First-principles data

| formula | symmetry | system | functional | remark | result | experiment |
|---|---|---|---|---|---|---|
| tetragonal BaAgAl intermetallic | P4/nmm | - | SOGGA | - | electronic DOS in a window of about ±0.2 eV centered on the Fermi energy 0.908 states/eV per atom | - |
| tetragonal HfTiIr2Ag2Ga2 | P-4m2 | on the lattice of HfTiIr2Cu2Ga2 | r2SCAN+SOC | - | electronic DOS in a window of about ±0.2 eV centered on the Fermi energy 0.608 states/eV per atom | - |
| tetragonal Au3BiS4 (gold bismuth sulfide) | I-42m | - | LDA | - | electronic DOS in a window of about ±0.2 eV centered on the Fermi energy 0.576 states/eV per atom | - |
| cubic SrMg4Sc intermetallic | F-43m | +0.8% uniaxial strain along [110] | PBEsol | - | electronic DOS in a window of about ±0.2 eV centered on the Fermi energy 0.879 states/eV per atom; energy relative to the unstrained structure 0.317 meV/atom; uniaxial stress (+ tensile, − compressive) 0.441 GPa | - |
| monoclinic TiRhZn intermetallic | C2/c | - | r2SCAN+SOC | - | electronic DOS in a window of about ±0.2 eV centered on the Fermi energy 0.579 states/eV per atom | - |
| tetragonal HfMnAu4 intermetallic | P4/mmm | at 16 GPa | rSCAN | - | electronic DOS in a window of about ±0.2 eV centered on the Fermi energy 0.360 states/eV per atom; spin polarization near the Fermi level 12.97 %; maximum local spin moment 4.078 μB | - |
| tetragonal KTiF2Cl2 | P4/mmm | - | r2SCAN | - | electronic DOS in a window of about ±0.2 eV centered on the Fermi energy 0.352 states/eV per atom; spin polarization near the Fermi level 100 %; maximum local spin moment 0.768 μB | - |
| orthorhombic CaAg intermetallic | Cmcm | - | PBEsol | - | electronic DOS in a window of about ±0.2 eV centered on the Fermi energy 0.573 states/eV per atom; mean carrier speed at the Fermi energy 5.688 10⁵ m/s | - |
| orthorhombic Cu2IrAg intermetallic | Pmmm | on the lattice of Ru2IrAg | rSCAN | - | electronic DOS in a window of about ±0.2 eV centered on the Fermi energy 0.820 states/eV per atom; mean carrier speed at the Fermi energy 3.759 10⁵ m/s | - |
| tetragonal Ru2GaAl intermetallic | P4/mmm | on the lattice of Co2GaAl | vdW-DF-cx | - | electronic DOS in a window of about ±0.2 eV centered on the Fermi energy 0.650 states/eV per atom; mean carrier speed at the Fermi energy 5.346 10⁵ m/s | - |
| cubic Ru2AlSi (ruthenium aluminum silicide) | Fm-3m | - | PBEsol | - | electronic DOS in a window of about ±0.2 eV centered on the Fermi energy 0.429 states/eV per atom; mean carrier speed at the Fermi energy 6.129 10⁵ m/s | - |
| tetragonal MgPtSi (magnesium platinum silicide) | P4/nmm | - | LDA | - | electronic DOS in a window of about ±0.2 eV centered on the Fermi energy 0.525 states/eV per atom | - |
| WCuAl | Imma | - | BEEF-vdW | - | electronic DOS in a window of about ±0.2 eV centered on the Fermi energy 0.334 states/eV per atom | - |
| rhombohedral YNiGa2 intermetallic | R-3m | on the lattice of YNiSi2 | LDA | - | electronic DOS in a window of about ±0.2 eV centered on the Fermi energy 0.458 states/eV per atom; mean carrier speed at the Fermi energy 5.129 10⁵ m/s | - |
| rhombohedral Zr2VIn3 intermetallic | R-3m | on the lattice of Zr2VAl3 | AM05 | - | electronic DOS in a window of about ±0.2 eV centered on the Fermi energy 0.827 states/eV per atom; spin polarization near the Fermi level -2.92 %; maximum local spin moment 0.522 μB | - |
| monoclinic NbMoGe4 (niobium molybdenum germanide) | C2/m | - | LDA | - | electronic DOS in a window of about ±0.2 eV centered on the Fermi energy 0.321 states/eV per atom | - |
| Ni2In-type MnCoGe | - | - | HSEsol | - | electronic DOS in a window of about ±0.2 eV centered on the Fermi energy 0.247 states/eV per atom; spin polarization near the Fermi level -16.72 %; maximum local spin moment 3.886 μB | ordered moment = 2.4 μB (hexagonal Ni2In-type, for Mn, NMR) |
| trigonal Fe2Co intermetallic | P-3m1 | - | r2SCAN | - | electronic DOS in a window of about ±0.2 eV centered on the Fermi energy 0.340 states/eV per atom; spin polarization near the Fermi level -24.85 %; maximum local spin moment 2.949 μB | - |
| rhombohedral PdNi2Sn4 intermetallic | R-3m | at 12 GPa | r2SCAN | - | electronic DOS in a window of about ±0.2 eV centered on the Fermi energy 0.293 states/eV per atom | - |
| tetragonal TaNbSn intermetallic | I4mm | - | WC | - | electronic DOS in a window of about ±0.2 eV centered on the Fermi energy 0.479 states/eV per atom; mean carrier speed at the Fermi energy 4.575 10⁵ m/s | - |
| tetragonal TiMoCN | P4mm | - | HSEsol+SOC | - | electronic DOS in a window of about ±0.2 eV centered on the Fermi energy 0.389 states/eV per atom | - |
| cubic TiNiCuAl intermetallic | F-43m | +0.5% biaxial strain in the (001) plane | r2SCAN | - | electronic DOS in a window of about ±0.2 eV centered on the Fermi energy 0.483 states/eV per atom; mean carrier speed at the Fermi energy 3.281 10⁵ m/s; energy relative to the unstrained structure 0.364 meV/atom; avg. in-plane stress (+ = tension) 0.881 GPa | - |
| rhombohedral TiTa4 intermetallic | R-3m | - | LDA | - | electronic DOS in a window of about ±0.2 eV centered on the Fermi energy 1.499 states/eV per atom | - |
| rhombohedral Sc2SeTe | R-3m | - | vdW-DF-cx | - | electronic DOS in a window of about ±0.2 eV centered on the Fermi energy 0.591 states/eV per atom; mean carrier speed at the Fermi energy 3.179 10⁵ m/s | - |
| trigonal TaNb4VC3 (tantalum niobium vanadium carbide) | P3m1 | - | r2SCAN | doubtful | electronic DOS in a window of about ±0.2 eV centered on the Fermi energy 0.310 states/eV per atom | - |
| orthorhombic BaCaAg4Si4 (barium calcium silver silicide) | Cmmm | - | LDA | - | electronic DOS in a window of about ±0.2 eV centered on the Fermi energy 0.312 states/eV per atom | - |
| hexagonal TiTaAlC (titanium tantalum aluminum carbide) | P6_3mc | - | LDA | - | electronic DOS in a window of about ±0.2 eV centered on the Fermi energy 0.329 states/eV per atom | - |
| tetragonal IrIn6 intermetallic | P4/mmm | -1% biaxial strain in the (001) plane | mBEEF | - | electronic DOS in a window of about ±0.2 eV centered on the Fermi energy 0.466 states/eV per atom | - |
| rhombohedral Ru | R-3m | - | LDA (VWN) | - | electronic DOS in a window of about ±0.2 eV centered on the Fermi energy 0.864 states/eV per atom; mean carrier speed at the Fermi energy 5.433 10⁵ m/s | - |
| trigonal TiWP2 (titanium tungsten phosphide) | P-3m1 | - | PBEsol | - | electronic DOS in a window of about ±0.2 eV centered on the Fermi energy 0.408 states/eV per atom; mean carrier speed at the Fermi energy 3.222 10⁵ m/s; Voigt–Reuss–Hill shear modulus 133.4 GPa; Hill-averaged Young's modulus 326.6 GPa; elastic constant C11 292.1 GPa; elastic constant C12 100.9 GPa | - |
| Ta2WCN2 | Amm2 | - | HSE06 | - | electronic DOS in a window of about ±0.2 eV centered on the Fermi energy 0.042 states/eV per atom | - |
| Sr2Pt3Sn | R-3m | - | r2SCAN+D3(BJ)-ATM+SOC | - | electronic DOS in a window of about ±0.2 eV centered on the Fermi energy 0.490 states/eV per atom | - |